When Al1 In2 N3 (Cmc2_1, #36) is calculated with r²SCANh, the mean atomic volume is 13.5 A^3/atom.

We ran DFT (r2SCAN) on Cu2 Ru1 Zn5 (I4/mmm, #139) and found that its mean atomic volume is 12.9 A^3/atom.

We ran DFT (r2SCAN) on spinel LiCrGeO4 (Imma, #74) and found that its mean atomic volume is 9.9 A^3/atom.

We ran DFT (r2SCAN) on Ge1 Ti1 (Pnma, #62) and found that its mean atomic volume is 15.9 A^3/atom.

When F1 H1 Mg1 O1 (Pnma, #62) is calculated with r²SCAN+rVV10, the mean atomic volume is 8.8 A^3/atom. In the lab, F1 H1 Mg1 O1 (Pnma) shows a volume of 9.10 Å³/atom (diffraction).

When Cu1 Rh1 Sc2 (Pmma, #51) is calculated with DFT (r2SCAN), the mean atomic volume is 16.8 A^3/atom.

When Nd1 O1 Sb1 Zn1 (P4/nmm, #129) is calculated with DFT (r2SCAN), the mean atomic volume is 20.8 A^3/atom.

We ran rev-vdW-DF2 on In3 Se2 Te2 (C2/m, #12) and found that its mean atomic volume is 28.3 A^3/atom.

We ran r²SCAN+rVV10 on Al4 Ba1 F4 O16 Sr11 (P422, #89) and found that its mean atomic volume is 14.1 A^3/atom.

When Mg1 S2 Zn1 (P-4m2, #115) is calculated with hybrid DFT (HSE06), the mean atomic volume is 21.4 A^3/atom.

We ran DFT (r2SCAN) on Ca5 F1 O12 P3 (P6_3/m, #176) and found that its mean atomic volume is 12.4 A^3/atom. In experiments on it, the volume is 12.47 Å³/atom (diffraction).

When Na2 S2 Sn1 (Pbcn, #60) is calculated with r²SCAN+rVV10, the mean atomic volume is 25.7 A^3/atom.

When Al1 In3 N4 (Pmn2_1, #31) is calculated with DFT (r2SCAN), the mean atomic volume is 14.1 A^3/atom.

When Gd3 Pt1 (Pnma, #62) is calculated with DFT (r2SCAN), the mean atomic volume is 28.9 A^3/atom.

When Ca2 Cu1 O8 P2 (C2/m, #12) is calculated with r²SCAN+U, the mean atomic volume is 12.8 A^3/atom.

When Li5 N4 Re1 (Pmmn, #59) is calculated with r²SCANh, the mean atomic volume is 10.7 A^3/atom.

We ran DFT (r2SCAN) on Ni13 Zn3 (Amm2, #38) and found that its mean atomic volume is 10.9 A^3/atom.

When Ge2 Lu2 O7 (C2/m, #12) is calculated with hybrid DFT (HSE06), the mean atomic volume is 13.7 A^3/atom. In the lab, Ge2 Lu2 O7 (P41212) shows a volume of 12.43 Å³/atom (diffraction).

When Au1 Cu1 Hf1 (I4mm, #107) is calculated with DFT (r2SCAN), the mean atomic volume is 16.7 A^3/atom.

We ran DFT (r2SCAN) on Ba3 Co2 O9 (R-3c, #167) and found that its mean atomic volume is 13.5 A^3/atom.

When Ag1 Cu1 Si1 Te4 Zn1 (I-4, #82) is calculated with DFT (r2SCAN), the mean atomic volume is 28.2 A^3/atom.

We ran HSEsol on Al1 O5 Ti2 (Cmcm, #63) and found that its mean atomic volume is 10.7 A^3/atom.

We ran r²SCAN+U on Ca1 Cr1 La1 Mo1 O6 (Pc, #7) and found that its mean atomic volume is 12.0 A^3/atom.

We ran r²SCAN+rVV10 on Hf2 Pt3 (I4/mmm, #139) and found that its mean atomic volume is 17.4 A^3/atom.

When CdZnSe2 (P-4m2) is calculated with DFT (r2SCAN), the mean atomic volume is 25.6 A^3/atom.

When Mn4FeGa (C2/m) is calculated with DFT (r2SCAN), the mean atomic volume is 13.3 A^3/atom.

We ran hybrid DFT (HSE06) on Cu2 Se2 Si1 Te2 Zn1 (P1, #1) and found that its mean atomic volume is 24.1 A^3/atom.

When Lu2Ni12As7 (P-6) is calculated with DFT (r2SCAN), the mean atomic volume is 13.3 A^3/atom.

We ran hybrid DFT (HSE06) on O6 Sc1 Y3 (R-3, #148) and found that its mean atomic volume is 14.0 A^3/atom.

We ran DFT (r2SCAN) on NaScRh2 (Fm-3m) and found that its mean atomic volume is 16.1 A^3/atom.

We ran r²SCAN+rVV10 on HgGa4As4Se (R3m) and found that its mean atomic volume is 23.6 A^3/atom.

We ran r²SCAN+rVV10 on Ag1 Ba1 (Pnma, #62) and found that its mean atomic volume is 35.1 A^3/atom. Experiment gives it a volume of 35.86 Å³/atom (diffraction).